First-principles data

Calculations on Au4Si (I-42m) with vdW-DF3-opt1 yield a theoretical band gap of 0.00 eV.
With r²SCAN, we obtain for InAsO4 (indium arsenate) (I-4) (keeping the InPO4 lattice) a theoretical band gap of 3.44 eV.
Calculations on Fr5CuO2Po (P4/mmm) (uniaxial [110] strain of +1%) with LC-ωPBE yield a theoretical band gap of 6.03 eV.
With WC, we obtain for Zr2Pt2GaSb (I-42d) (uniaxial [110] strain of +2.4%) a theoretical band gap of 0.94 eV.
With PBEsol+SOC, we obtain for ZrIrAuAl (F-43m) a theoretical band gap of 0.00 eV.
Calculations on SrCu2O2 (I41/amd) (uniaxial [001] strain of +1%) with HSE03 yield a theoretical band gap of 2.96 eV. When unstrained SrCu2O2 (I41/amd) is measured, the band gap is 3.34 eV (polycrystal, spectroscopic ellipsometry).
Calculations on SrZnO2 (strontium zinc oxide) (Pnma) (pressurized to 8 GPa) with AM05 yield a theoretical band gap of 2.34 eV. Experimentally, SrZnO2 (Pnma) has a band gap of 3.95 eV (nanostructure, optical absorption edge).
With PBEsol, we obtain for BeZnTe2 (I-42d) a theoretical band gap of 1.93 eV.
Calculations on Cu2SiS3 (Cmc21) with PBE0-1/3 yield a theoretical band gap of 3.90 eV. In experiments on Cu2SiS3 (Cc), the band gap is 2.56 eV (powder).
Calculations on SrMgIn2Al (I-4m2) with HSE12 yield a theoretical band gap of 0.00 eV.
Calculations on NbIrRhPt (Pmmm) with HSE03 yield a theoretical band gap of 0.00 eV.
Calculations on YCo3B2 (P6/mmm) with HSEsol yield a theoretical band gap of 0.00 eV. Experiment gives it a band gap of 0 eV (a metal, no gap).
With HSE06, we obtain for TiCr3N4 (Pm-3m) (remark: not the ground state) a theoretical band gap of 0.00 eV.
Calculations on InWN3 (P21/m) with HSE06 yield a theoretical band gap of 2.05 eV.
With HSE03, we obtain for AlBN2 (Pm) (pressurized to 5 GPa) a theoretical band gap of 2.41 eV.
Calculations on La2Rh3Ge (R-3m) (-1.5% biaxial strain in the (0001) plane) with HSEsol yield a theoretical band gap of 0.00 eV.